Li2WO4 (R-3): theory against experiment

### Lattice constant a
| source | value | notes |
|---|---|---|
| HSEsol | 14.26 Å | calculated |
| vdW-DF3-opt2 | 14.36 Å | calculated |
| PBE+D3 | 14.35 Å | calculated |
| MS2 | 14.33 Å | calculated |
| rVV10 | 14.4 Å | calculated |
| PBE | 14.55 Å | calculated |
| r2SCANh | 14.31 Å | calculated |
| r2SCAN+D4 | 14.34 Å | calculated |
| PBE0 | 14.4 Å | calculated |
| LDA | 14.04 Å | calculated |
| PBEsol | 14.36 Å | calculated |
| HSE06 | 14.4 Å | calculated |
| r2SCAN | 14.34 Å | calculated |
| RPBE | 14.82 Å | calculated |
| measured | 14.376 Å | powder X-ray diffraction |
| measured | 14.361 Å | phenakite type, single crystal, X-ray diffraction |

### Debye temperature
| source | value | notes |
|---|---|---|
| r2SCAN | 283 K | calculated |
| measured | 205 K | powder, X-ray diffraction |
| measured | 172 K | effective value for W atoms, anhydrous, Mössbauer recoil-free fraction |

### Formation energy
| source | value | notes |
|---|---|---|
| r2SCAN | -2.422 eV/atom | calculated |
| revPBE | -2.208 eV/atom | calculated |
| r2SCAN+rVV10, corrected for spin-orbit coupling | -2.417 eV/atom | calculated |
| PBE0 | -2.297 eV/atom | calculated |
| HSE06 | -2.289 eV/atom | calculated |
| PBE | -2.296 eV/atom | calculated |
| MS2 | -2.271 eV/atom | calculated |
| PBE+D3 | -2.292 eV/atom | calculated |
| BEEF-vdW | -2.349 eV/atom | calculated |
| r2SCAN+rVV10 | -2.424 eV/atom | calculated |
| optB86b-vdW | -2.381 eV/atom | calculated |
| PBEsol | -2.285 eV/atom | calculated |
| LDA | -2.482 eV/atom | calculated |
| RPBE | -2.217 eV/atom | calculated |
| measured | -1603.7 kJ/mol, or -2.3745 eV/atom | formation enthalpy, hexagonal, 298 K |
| measured | -1603 kJ/mol, or -2.373 eV/atom | formation enthalpy |
| measured | -1604 kJ/mol, or -2.375 eV/atom | formation enthalpy, trigonal |